Simulation summary

Fr<sub>3</sub>CsPt<sub>2</sub>H<sub>4</sub> [Amm2], (100) in-plane biaxial strain of +3%; DFT-r2SCAN; energy relative to the unstrained structure 4.547 meV atom⁻¹; mean in-plane stress σ<sub>∥</sub> (positive = tensile) 0.811 GPa
Nb<sub>11</sub>Cu [Immm]; DFT-PBEsol; Debye temperature from elastic constants 257.7 K
Zr3NbPd2 [P4/mmm]; DFT-PBEsol; formation energy from the elements -0.41 eV atom⁻¹
NbRuAs [F-43m], with the lattice vectors of NbRuSb; SCAN; theoretical minimum vertical band gap 1.302 eV
Ni<sub>3</sub>CuAl<sub>4</sub> [P4/mmm]; DFT-HSE06; bulk modulus B<sub>0</sub> 155 GPa
pyrophyllite dehydroxylate (Al<sub>2</sub>Si<sub>4</sub>O<sub>11</sub>), -1.5% [010] uniaxial strain; rVV10; average volume per atom 13.1 Å^3/atom [measured: unstrained Al2Si4O11 (P-1): volume = 13.02 Å³/atom (diffraction)]
Fr<sub>2</sub>MgH<sub>4</sub> [I4/mmm]; DFT-r2SCAN; average volume per atom 20.6 Å^3/atom
Ta7Mo [Cmmm]; PET-OMat-S (machine-learned potential); average volume per atom 17.9 Å^3/atom
ReIn [P6/mmm], with the lattice vectors of MnIn; HISS; lowest Γ-point phonon frequency excluding acoustic modes (imaginary reported as negative) -64.92 cm⁻¹
InBSb<sub>2</sub> [P-4m2], +0.8% [001] uniaxial strain; HISS+SOC; theoretical E<sub>gap</sub> 0.00 eV
W<sub>5</sub>Nb<sub>3</sub> [Pm]; MACE-MPA-0 (machine-learned potential); formation energy from the elements 0.13 eV atom⁻¹
InAlAsSb [Pmmn]; DFT-PBEsol; lowest Γ-point phonon frequency excluding acoustic modes (imaginary reported as negative) 44.72 cm⁻¹